crystal	symmetry	functional	remark	result	experiment
NaCl-type thallium iodide	-	r2SCAN+rVV10, averaged at 300 K	-	mean hole mass 0.39 mₑ	-
Na₃VF₆ (sodium hexafluorovanadate(III))	C2/m	r2SCAN+U	-	density 3.05 g/cm³; energy above competing phases 18 meV/atom	Na3VF6 (cryolite, P21/c): density = 3.09 g/cm³ (powder)
CuS (copper(II) sulfide)	R-3m	r2SCAN+rVV10	-	volume 17.1 Å³/atom	CuS (P63/mmc): volume = 17.04 Å³/atom (diffraction)
GaAgCl₅	I-4	r2SCAN+rVV10, for the best-conducting or the mean polarisation	-	energy of the lowest plasmon for the best-conducting or the mean polarisation 2.18 eV	-
SnYSbO₆	P312	HSE06	-	calculated least direct gap 5.24 eV; calculated band gap with spin-orbit coupling 5.06 eV; density 6.03 g/cm³; energy above competing phases 11 meV/atom	-
La₃CaP₂Te₂	R-3m	r2SCAN	-	formation energy -1.90 eV/atom	-
In₄Rh₂Sc₅	Pbam	r2SCAN	-	formation energy -0.77 eV/atom	-
YCuAsI	P-3m1	a calculation of effective masses (r2SCAN on HSE06's structure, without spin-orbit coupling)	-	mean hole mass 1.72 mₑ; density-of-states mass of the electrons 3.39 mₑ; electron mass in the lightest direction 0.62 mₑ; electrons' distance to the next band at their edge 0.63 eV; density-of-states mass of the holes 4.06 mₑ; hole mass in the lightest direction 1.28 mₑ	-
sulvanite-type copper tantalum sulfide	P-43m	the Bethe-Salpeter equation (on r2SCAN's bands)	-	binding energy of the lowest singlet exciton by the Bethe-Salpeter equation 0.450 eV; height of the first bright exciton above the lowest singlet 54 meV; separation of the lowest singlet from the first that isn't dark 54 meV; height of the lowest singlet exciton above the lowest triplet 196.3 meV	-
Pb2Th5O12	I4/mmm	r2SCAN+rVV10	-	static dielectric constant 18.5	-
BeBrCl	Cmc2₁	r2SCAN+rVV10	-	volume 22.3 Å³/atom	-
gamma-palladium(II) chloride	-	HSE06	-	calculated least direct gap 2.46 eV	-
SnWO₄ (tin tungstate)	C2/c	r2SCAN	-	formation energy -1.95 eV/atom	SnWO4 (phase not stated): formation enthalpy = -1163 kJ/mol (298 K)
Tl2WO4	P-3m1	HSE06	-	calculated band gap 4.02 eV	-
Tl₂K	P6₃/mmc	r2SCAN	-	width of the hyperbolic range of photon energy 0.00 eV; chroma C* 5; lightness L* 88; redness a* -1; yellowness b* 5; least plasma energy over polarisations 4.24 eV	-
GaSi₂As	P3m1	r2SCAN	-	volume 21.4 Å³/atom	-
Au₃PtCs₄	C2/m	r2SCAN+rVV10	-	formation energy -0.27 eV/atom	-
MgY	Fd-3m	r2SCAN	-	net magnetic moment 0.00 μB/atom	-
InAgMgLi	F-43m	r2SCAN	-	formation energy -0.28 eV/atom	-
Pt₄Th₃	R-3	r2SCAN	-	net magnetic moment 0.00 μB/atom	-
SrGeH	Cmcm	PBEsol	-	volume 19.5 Å³/atom	-
perovskite cesium cadmium fluoride	-	r2SCAN	-	formation energy -2.73 eV/atom	-
Hg₆PF₉Te₄	P1	r2SCAN with independent particles and HSE06's gap, at 589 nm	-	birefringence at 589 nm, if that lies below the direct gap 0.163; refractive index at 589 nm, if that lies below the direct gap 2.10	-
HfSeI₂	C2/m	PBE	-	mean electron effective mass 0.80 m_e	-
ScSeI	Pmmn	r2SCAN+rVV10	-	formation energy -1.74 eV/atom	-
AsBrCl₄	F-43m	rev-vdW-DF2	the magnetic order is undecided	net magnetic moment 0.10 μB/atom	-
TiO(SO₄) (titanyl sulfate)	P2₁/c	r2SCAN+rVV10	-	net magnetic moment 0.00 μB/atom	-
GaBe₃LiS₅	P1	r2SCAN	-	static dielectric constant 7.5	-
half-Heusler CdLiP	F-43m	HSE06	-	formation energy -0.55 eV/atom	-
LiBiSe2	P3m1	r2SCAN	-	static dielectric constant 41.4	-
BeHf	Cmcm	r2SCAN	the magnetic order is undecided	net magnetic moment 0.14 μB/atom	-
ordered VGa₀.₇₅Al₂.₂₅	Pmm2	r2SCAN, from the Fermi surface	-	mean plasma frequency 1.14 eV	-